## Hf3O in R-3c, (10-11) surface
DFT (r2SCAN) results
electron work function: 3.23 eV

## olivine-type Mg<sub>2</sub>GeSe<sub>4</sub>
DFT (r2SCAN) results
κ<sub>ph</sub>,a (300 K, r2SCAN BTE): 1.90 W/m-K
component of the lattice thermal conductivity tensor along b at 300 K (DFT-r2SCAN, BTE): 2.62 W/m-K
lattice thermal conductivity along the c axis at 300 K (BTE, r2SCAN): 3.74 W/m-K
phonon MFP at 50% of cumulative κ<sub>L</sub> at 300 K from the Boltzmann transport equation with r2SCAN: 37.9 nm
r2SCAN-BTE orientationally averaged lattice thermal conductivity at 300 K in the isotopically pure limit: 2.80 W/m-K
τ<sub>4ph</sub>⁻¹/τ<sub>tot</sub>⁻¹ for heat-carrying modes (r2SCAN-BTE, T = 300 K): 6.0 %

## ordered OsTe<sub>0.75</sub>Se<sub>1.25</sub> in R3
hybrid DFT (HSE06) results
calculated energy gap: 0.55 eV

## TbInF4 in Cm, (001) surface
DFT (r2SCAN) results
remark: may be polar
E<sub>surf</sub>: 1.48 J/m²

## Fe<sub>6</sub>SiB<sub>2</sub> in Immm
r2SCAN, for the best-conducting or the mean polarisation results
remark: above a zero of ε1 at 2.45 eV that is too damped to count
energy ħω_pl of the lowest plasma resonance (highest-conductivity or mean polarisation): 23.94 eV

## LuCu<sub>6</sub>Ta<sub>7</sub>O<sub>22</sub> in R-3, (2-1-13) face
r2SCAN+U results
E<sub>surf</sub>: 1.14 J/m²

## bismuth trisulfide in R-3m
r2SCAN+rVV10 results
ρ: 6.52 g/cm^3
energy relative to competing phases: 33 meV atom⁻¹
cohesive energy: 3.26 eV/atom
expt.: Bi2S3 (Pnma): density = 6.73 g/cm³, cohesive energy = 1393.7 kJ/mol (298 K, standard enthalpy of atomisation)

## Ba<sub>6</sub>NiIn<sub>2</sub> in P-62m, wavelength: 633, thickness: 10
PBEsol, for the best-conducting or the mean polarisation results
energy ħω_pl of the lowest plasma resonance (highest-conductivity or mean polarisation): 8.09 eV

## xenotime YPO4 in I41/amd
DFT (r2SCAN) results
calculated lowest direct bandgap: 6.78 eV
expt.: optical gap = 8.55 eV (powder, 7 K, exciton peak in VUV luminescence excitation spectrum)

## stannite-type Cu<sub>2</sub>ZnSiTe<sub>4</sub>, temperature: 600, bands: hse06, carriers: electrons, doping: 19
phonons at Γ and the response to a field (r2SCAN) results
AMSET input static dielectric constant ε<sub>0</sub>: 12.9
effective polar optical phonon energy: 24 meV

## Mg2Mn2Al4Mo3O16 in P63mc
hybrid DFT (HSE06) results
remark: the magnetic order is undecided
largest local moment: 4.10 Bohr magnetons
saturation magnetisation μ_0M_s: 0.00 T
energy of the lowest non-ferromagnetic order relative to the ferromagnetic state: -20 meV per magnetic atom

## Sr<sub>3</sub>NiO<sub>4</sub> in Pnma
r2SCAN+rVV10 results
volume per atom: 14.8 A^3/atom